Q: What does DFT (LDA) give for monoclinic ordered GeS0.25Se0.75 in Pm, no. 6 (-3% (001) biaxial strain) (remark: doubtful: the gap is so narrow that the bands may be crossed or inverted)?
A: The theoretical band-gap energy is 0.08 eV.
In experiments on GeS0.25Se0.75 (alloy, Pnma), the band gap is 1.27 eV (nanostructure, diffuse reflectance).

Task: estimate the DFT (PBEsol) result for tetragonal Ge3Si2Sn in I-4m2, no. 119 (+1.5% (001) biaxial strain, out-of-plane dimension fixed).
Answer: E_strain 4.884 meV atom⁻¹ and average in-plane normal stress (+ tensile, − compressive) 2.272 GPa

Task: estimate the DFT (r2SCAN) result for Hg4TeSeS2 in Cm (remark: doubtful).
Answer: volume 29.2 Å3/atom

Q: What does GFN1-xTB (tight binding) give for monoclinic ordered AlP0.75As0.25 in Cm, no. 8?
A: The lowest q = 0 optical phonon frequency ν_opt (minus sign if imaginary) is 73.15 cm-1.

Task: estimate the PBE+U result for cubic ordered Ni2Sn0.5Ge0.5O4 in F-43m, no. 216.
Answer: volume 10.9 Å3/atom

Task: estimate the r2SCAN+rVV10 result for monoclinic Al2Ga2GeO8 in C2/m, no. 12 (uniaxial [010] strain of -0.5%).
Answer: reciprocal of the direction-averaged inverse hole effective mass 2.914 m_0

Task: estimate the DFT (PBEsol) result for CdMg3SeTe3 in Pmm2.
Answer: bulk modulus B_0 40 GPa

Task: estimate the rev-vdW-DF2 result for orthorhombic GeTe4Zr in Cmc21, no. 36 (remark: doubtful: it includes the strain energy of another functional's geometry).
Answer: ΔE_f -0.51 eV atom⁻¹

Q: What does CHGNet 0.3.0 (machine-learned potential) give for cubic lead titanium tin oxide Pb2TiSnO6 in Fm-3m, no. 225 (uniaxial [001] strain of +2%)?
A: The E_strain is 2.528 meV atom⁻¹ and the uniaxial stress σ (positive in tension) is 3.248 GPa.

Task: estimate the DFT (PBEsol) result for MgAl2H8 in P-3m1 (remark: doubtful: it includes the strain energy of another functional's geometry).
Answer: ΔE_f -0.04 eV atom⁻¹
As measured, it has a formation enthalpy of -70.6 kJ/mol (at 298.15 K).

Task: estimate the DFT (PBEsol) result for PtCu2Ti in F-43m.
Answer: ΔE_f -0.37 eV atom⁻¹

Task: estimate the DFT (PBE) result for hexagonal cobalt monotelluride in P63/mmc, no. 194 (+1.5% (0001) biaxial strain).
Answer: N(E_F) 0.887 states/eV per atom, E_strain 5.178 meV atom⁻¹ and average in-plane normal stress (+ tensile, − compressive) 3.058 GPa

Task: estimate the SCAN result for anatase-type zirconium(IV) oxide.
Answer: electron effective mass m* 0.64 m_0

Q: What does DFT (PBE) give for Fe3Au3O8 in R32 (-2% biaxial strain in the (0001) plane)?
A: The volume is 12.2 Å3/atom.

Q: What does SCAN give for monoclinic LiPSe2 in Cc, no. 9 (+2.4% (100) biaxial strain, out-of-plane dimension fixed)?
A: The theoretical smallest valence-to-conduction band gap at the same k-point is 1.383 eV.

Task: estimate the DFT (PBEsol) result for orthorhombic ordered Hf0.25Zr0.75O2 in Amm2, no. 38 (-1% (001) biaxial strain).
Answer: electron effective mass m* 0.81 m_0